Calculated properties

According to r2SCAN, platinum dialuminide (I4/mmm, no. 139) has a volume per atom of 15 Å3/atom. Experiment gives PtAl2 (Fm-3m) a volume of 17.20 Å³/atom (diffraction).
According to PET-OMat-S (machine-learned potential), SrPbZn2Cl8 (I-4, no. 82) has a volume per atom of 26 Å3/atom.
At the r2SCAN level, YFe2GeP (I4mm, no. 107) (+2.4% uniaxial deformation along [110]) shows a volume per atom of 15 Å3/atom.
At the MACE-MPA-0 (machine-learned potential) level, CrCo (P-6m2) shows a volume per atom of 11 Å3/atom.
At the PET-OMat-S (machine-learned potential) level, Li2HfZr3N6 (Cm, no. 8) (at p = 2 GPa) shows a volume per atom of 12 Å3/atom.
According to r2SCAN, Ag3Rh3Ni6Al4 (Cm, no. 8) has a volume per atom of 13 Å3/atom.
According to MACE-MPA-0 (machine-learned potential), W2Fe6SiGe3 (I4mm, no. 107) has a volume per atom of 12 Å3/atom.
According to rSCAN, WZ aluminum arsenide (-1% uniaxial deformation along [0001]) has a volume per atom of 23 Å3/atom. In experiments on unstrained AlAs (F-43m), the volume is 22.67 Å³/atom (diffraction).